DFT results

Hf2ZrS2Se2Te2 [C2, no. 5] | r2SCAN+D3(BJ) | average volume per atom: 27.0 Å³ per atom
TiMoAl6 [C2/m], (010) surface, 9.5 Å film | DFT-LDA | calculated bandgap: 0.00 eV
L10 PdPt [P4/mmm, no. 123], neutral Pt-on-Pd antisite, 32 atoms per supercell | GGA-PBE (remark: doubtful) | average DOS within approximately ±0.4 eV of the Fermi level: 1.541 states/eV per atom
ScZnAlO4 [R3m, no. 160], Cu incorporated on the Zn sublattice, at a (0001) biaxial strain of -3% (ordered structure's axes), site fraction 1/4 | AM05 (remark: doubtful: it includes the strain energy of another functional's geometry) | energy of substitution: 2.70 eV
Mg6Zn2BN [P4/mmm, no. 123], neutral B-on-Zn antisite, 40-atom host supercell, chemical potentials taken from the elemental phases | GGA-PBEsol (remark: doubtful: it includes the strain energy of another functional's geometry) | defect formation enthalpy ΔH_f: 1.98 eV
silicon carbide [Cm, no. 8], (010)-oriented surface, 4.2 Å thick film | GGA-PBE | work function φ: 4.35 eV; vs measured: SiC (phase not stated): work function 4.4 eV
WSSe [P-3m1], sheet, 4 layers | r²SCAN | valence band maximum below the vacuum level: 4.61 eV
HfZr2TiSi4 [Pm, no. 6] | r²SCAN | cell parameter a: 6.861 angstrom | cell parameter along the b axis: 3.747 angstrom | unit-cell parameter c: 10.44 angstrom | angle between the a and c axes of the conventional cell: 90.09 °
IrNiGeSi [Pmm2, no. 25] | GGA-PBEsol | average DOS within approximately ±0.2 eV of the Fermi level: 0.291 states/eV per atom | average Fermi velocity: 5.537 10⁵ m/s | Hill-averaged shear modulus G_H: 83.87 GPa | VRH Young's modulus: 221.1 GPa | Hill-averaged Poisson ratio: 0.318 | polycrystalline longitudinal sound velocity: 5.308 km s⁻¹
MnAu2 [I4/mmm, no. 139], (001)-oriented surface, 4.3 Å thick film | GGA-PBEsol | work function φ: 4.84 eV
Al2AsN [Cm] | GGA-PBEsol | average DOS within approximately ±0.2 eV of the Fermi level: 0.030 states/eV per atom
PdPTe [Cm], (010) surface, 5.4 Å film | GGA-PBEsol | calculated bandgap: 0.00 eV
Pb2Sn2SeS3 [Fmm2, no. 42] | DFT-LDA | maximum phonon frequency at Γ (simulation cell): 206.2 cm^-1
TaW2 [Fmmm, no. 69] | rev-vdW-DF2 | average DOS within approximately ±0.2 eV of the Fermi level: 0.440 states/eV per atom | average Fermi velocity: 8.045 10⁵ m/s
CoCu [P2/m, no. 10], (001)-oriented surface, 18.2 Å thick film | r²SCAN (remark: doubtful: it includes the strain energy of another functional's geometry) | surface energy σ: 1.83 J/m^2
Pb2CaWO6 [I4/m, no. 87] | r²SCAN | average volume per atom: 14.1 Å³ per atom
TiSSe [P-6m2], Sb substituting for Se, 1 in 8 | PBE+D3(BJ) (remark: doubtful) | average DOS within approximately ±0.4 eV of the Fermi level: 0.556 states/eV per atom
RbInS2 [I-42d, no. 122], (110)-oriented surface, 5.2 Å thick film | GGA-PBEsol | valence band maximum below the vacuum level: 4.90 eV
CsLuS2 [P6_3/mmc, no. 194], (11-20)-oriented surface, 9.9 Å thick film | rSCAN | CBM depth below vacuum: 1.66 eV
TiIn3O6 [R3, no. 146] | MACE-MPA-0 (machine-learned potential) | average volume per atom: 12.6 Å³ per atom
TaNbMoCo9 [R3m, no. 160] | SevenNet-l3i5 (machine-learned potential) | elastic stiffness constant C44: 54.01 GPa | maximum phonon frequency at Γ (simulation cell): 278.6 cm^-1 | mixing enthalpy with respect to R3m Ta2MoCo9 and R3m Nb2MoCo9: 3.972 meV per atom
ScVGe2Si2 [Amm2, no. 38], (010)-oriented surface, 3.6 Å thick film | GGA-PBE (remark: doubtful: it includes the strain energy of another functional's geometry) | surface energy σ: 1.44 J/m^2
NiCuAl [P3m1, no. 156], (11-20)-oriented surface, 8.0 Å thick film | GGA-PBEsol | average nearest-neighbor distance: 2.395 angstrom | slab thickness d between the centres of the outermost atoms: 7.048 angstrom | minimum interatomic distance: 2.310 angstrom
Zr2GeSiO8 [I-4], neutral O vacancy (next to 1 Ge), 24-atom cell, from the pure elements | GGA-PBEsol | defect formation enthalpy ΔH_f: 3.95 eV
HfTiVN3 [P3m1], neutral Ti vacancy, 24-atom cell, from the pure elements | optB88-vdW (remark: doubtful: it includes the strain energy of another functional's geometry) | defect formation enthalpy ΔH_f: 2.88 eV
HfTi3Si8 [Amm2], In substituting for Si (next to 2 Hf, 6 Si and 4 Ti), 12.5% In | SCAN | average DOS within approximately ±0.4 eV of the Fermi level: 0.272 states/eV per atom
B2 FeRh [Pm-3m], (110) surface, 10.6 Å film | optB88-vdW | average DOS within approximately ±0.2 eV of the Fermi level: 0.888 states/eV per atom | electron spin polarization in an energy window around E_F: -67.98 % | highest spin moment of any atom: 3.277 μ_B
GeGa2Te4, neutral Ga vacancy (site 1 of 2) in a sheet, 28-atom host supercell, chemical potentials taken from the elemental phases | GGA-PBEsol | defect formation enthalpy ΔH_f: 1.48 eV
HfZr3O8 [Amm2], neutral O vacancy (site 3 of 6), 24-atom cell | HSE06@PBE | calculated widest gap in the density of states around E_F: 3.708 eV | calculated gap between the highest occupied and lowest unoccupied levels: 2.154 eV
GaAl3N4 [P3m1], B substituting for Ga, 1 in 4 | HSE03 | calculated widest gap in the density of states around E_F: 4.332 eV | calculated gap between the highest occupied and lowest unoccupied levels: 4.332 eV; vs measured: Al0.75Ga0.25N (alloy, wurtzite, P63mc): band gap 5.25 eV (film, 300 K, deep-UV photoluminescence)
CoVTe4 [P-6m2] | DFT-LDA | average DOS within approximately ±0.4 eV of the Fermi level: 0.759 states/eV per atom | electron spin polarization in an energy window around E_F: -11.85 % | highest spin moment of any atom: 0.820 μ_B
MoCr2Ge6 [C222] | r2SCAN0 | calculated widest gap in the density of states around E_F: 1.758 eV | calculated gap between the highest occupied and lowest unoccupied levels: 1.758 eV